When C15 HoIr2 is calculated with rVV10, the volume per atom is 18.5 Å3/atom. Measurements on it find a volume of 17.60 Å³/atom (diffraction).
We ran DFT-HSE06 on B6La (space group Pm-3m) and found that its volume per atom is 10.1 Å3/atom. Measurements on it find a volume of 10.26 Å³/atom (diffraction).
When zircon DyO4V is calculated with vdW-DF3-opt2, the volume per atom is 13.3 Å3/atom. In the lab, it shows a volume of 13.42 Å³/atom (diffraction).
When Cu2O2Pb (space group C2/c) is calculated with vdW-DF2, the volume per atom is 17.4 Å3/atom. When it is measured, the volume is 15.08 Å³/atom (diffraction).
When α-Zr (space group P6_3/mmc) is calculated with optB88-vdW, the volume per atom is 23.1 Å3/atom. As measured, it has a volume of 23.28 Å³/atom (diffraction).
When B33 NiZr (space group Cmcm) is calculated with B3LYP, the volume per atom is 17.0 Å3/atom. As measured, it has a volume of 16.65 Å³/atom (diffraction).
When Cs2CrO4 (space group Pnma) is calculated with DFT-PBE, the volume per atom is 22.6 Å3/atom. When it is measured, the volume is 20.71 Å³/atom (diffraction).
We ran revPBE on lacunar spinel GaNb4S8 and found that its volume per atom is 20.1 Å3/atom. When it is measured, the volume is 19.14 Å³/atom (293 K, diffraction).
We ran LAK on NTb (space group Fm-3m) and found that its volume per atom is 15.3 Å3/atom. When it is measured, the volume is 15.01 Å³/atom (diffraction).
When S3Tm2 (space group Ia-3) is calculated with PBE+D3, the volume per atom is 23.9 Å3/atom. In experiments on it, the volume is 24.35 Å³/atom (diffraction).
We ran vdW-DF2 on Eu3In2P4 (space group Pnnm) and found that its volume per atom is 27.8 Å3/atom. Experimentally, it has a volume of 25.59 Å³/atom (90 K, diffraction).
When L21 AlNbNi2 is calculated with r2SCANh, the volume per atom is 13.1 Å3/atom.
When FeB-type PtY (space group Pnma) is calculated with B3LYP, the volume per atom is 22.9 Å3/atom.
When α-GeS is calculated with BEEF-vdW, the volume per atom is 23.5 Å3/atom. In the lab, it shows a volume of 20.48 Å³/atom (diffraction).
When LiN3 (space group C2/m) is calculated with B3LYP, the volume per atom is 11.3 Å3/atom.
When chalcopyrite As2SiZn is calculated with r2SCAN+rVV10, the volume per atom is 21.2 Å3/atom.